Computed values

Calculations on SrPbHf₂O₆ (P4/mmm, no. 123) with vdW-DF-cx yield a ΔEf of -3.21 eV atom⁻¹.
With PBEsol, we obtain for W₂Ni (Fm3̄m, no. 225) a ΔEf of 0.80 eV atom⁻¹.
Calculations on TaMoO₄ (P2₁/c, no. 14) with PBEsol yield a ΔEf of -2.36 eV atom⁻¹.
Calculations on Ga₅AlSb₆ (C222, no. 21) with PBEsol (remark: doubtful: it includes the strain energy of another functional's geometry) yield a ΔEf of -0.10 eV atom⁻¹.
Calculations on W3Ta3Co7 (R3m) with LAK (remark: doubtful: it includes the strain energy of another functional's geometry) yield a ΔEf of 0.20 eV atom⁻¹.
Calculations on W₃Fe (R3̄m, no. 166) with LDA yield a ΔEf of 0.14 eV atom⁻¹.
Calculations on WReSeTe₃ (P3m1, no. 156) with LDA (remark: doubtful: it includes the strain energy of another functional's geometry) yield a ΔEf of 0.08 eV atom⁻¹.
Calculations on WMo₃N₄ (P3̄m1, no. 164) with PBEsol (remark: doubtful: it includes the strain energy of another functional's geometry) yield a ΔEf of -0.60 eV atom⁻¹.
With MACE-MPA-0 (machine-learned potential), we obtain for Pb₂TiZrO₆ (Amm2, no. 38) (remark: doubtful: it relaxed to a cell whose proportions differ from the given one's by over 8%) a ΔEf of -2.52 eV atom⁻¹.
Calculations on HfTa₂C₃ (P2/m, no. 10) with PBEsol yield a ΔEf of -0.82 eV atom⁻¹.
With r2SCAN+rVV10, we obtain for Ta₂NbC₃ (Ima2, no. 46) (remark: doubtful: it includes the strain energy of another functional's geometry) a ΔEf of -0.18 eV atom⁻¹.
Calculations on titanium dioxide (TiO₂) (Fd3̄m, no. 227) with MACE-MPA-0 (machine-learned potential) yield a ΔEf of -3.16 eV atom⁻¹. Experimentally, TiO2 (P42/mnm) has a formation enthalpy of -943.9 kJ/mol (298 K, CODATA review of thermochemical data).
Calculations on NdHoFeSi₂ (C2/m, no. 12) with PBE yield a ΔEf of -0.65 eV atom⁻¹.
Calculations on PtCoGe₂ (Pmc2₁, no. 26) with PBE yield a ΔEf of -0.37 eV atom⁻¹.
With PBE+D3(BJ), we obtain for Cd₄SSeTe₂ (Pm, no. 6) (remark: doubtful: it includes the strain energy of another functional's geometry) a ΔEf of -0.44 eV atom⁻¹.
Calculations on cubic rubidium lead iodide with MS2 yield a ΔEf of -1.08 eV atom⁻¹.